## cubic Li$_{3}$Bi, -2.25% axial strain along [111] at fixed cross-section
LDA (VWN) results
theoretical minimum vertical band gap: 1.123 eV

## fluorite-type NiSi$_{2}$
PBEsol results
cell volume per atom: 13 Å³/atom
lab value: volume = 13.17 Å³/atom (diffraction)

## tetragonal ZrSnTe in P4/nmm
PBE+D3(BJ) results
cell volume per atom: 24 Å³/atom

## Ge2SiC in P-4m2, -2% biaxial strain in the (100) plane
PBEsol results
density of states within about 0.2 eV of the Fermi energy: 0.083 states/eV per atom
E(ε) − E(0): 9.658 meV per atom
direction-averaged in-plane stress σ$_{ip}$ (positive for tension): -4.663 GPa

## MnMgSSe, atomically thin sheet
LDA results
remark: not the ground state; doubtful
electron affinity χ: 4.6 eV

## monoclinic Al$_{2}$TaCo$_{3}$ in Cm
r2SCAN results
density of states within about 0.4 eV of the Fermi energy: 0.774 states/eV per atom
spin polarization near E$_{F}$: -32.65 %
largest single-site spin moment (m$_{max}$): 1.490 Bohr magnetons

## Ga4PAs2Sb in Pmm2
GFN1-xTB (tight binding) results
incompressibility: 60 GPa

## rhombohedral GeGa$_{2}$Te$_{4}$ in R-3m
r2SCAN results
density of states within about 0.2 eV of the Fermi energy: 0.444 states/eV per atom

## tetragonal HfZr$_{2}$O$_{6}$ in I4/mmm, pressurized to 1.5 GPa
HSE06@PBE results
theoretical minimum vertical band gap: 5.509 eV

## tetragonal WSeO$_{6}$ in P4mm
HSE06 results
theoretical band-gap energy: 1.9 eV

## hexagonal Ga$_{2}$SeS in P-6m2, (0001) plane strained biaxially by -1.5%
PBE+D3(BJ) results
remark: without LO-TO splitting
top zone-centre optical mode: 350 cm-1
lab value: unstrained GaSe0.5S0.5 (alloy, layered hexagonal, P63/mmc): highest zone-centre phonon = 340 cm⁻¹ (Raman spectroscopy)

## rhombohedral InAlCdO$_{4}$ in R3m
r2SCAN+D3(BJ)-ATM results
conduction-band effective mass: 0.27 m₀

## wurtzite AlSb in P6$_{3}$mc, (11-20) plane strained biaxially by +0.5%
PBEsol results
theoretical band-gap energy: 0.9 eV
lab value: unstrained AlSb (F-43m): band gap = 1.63 eV (300 K, bulk)

## monoclinic CoNi$_{3}$GeSi$_{3}$ in Pm, +2% (001) biaxial strain, out-of-plane dimension fixed
PBEsol results
remark: doubtful: the average over energy may be far from the value at the Fermi level itself, and can even change the other way
density of states within about 0.2 eV of the Fermi energy: 0.298 states/eV per atom

## trigonal Pb$_{6}$S$_{5}$Se in P-3m1
LDA results
remark: doubtful
conduction-band effective mass: 0.13 m₀

## bixbyite In2O3 in Ia-3
r2SCAN results
remark: without LO-TO splitting
top zone-centre optical mode: 620 cm-1
lab value: highest zone-centre phonon = 628 cm⁻¹ (cubic bixbyite, powder, 300 K, Raman scattering)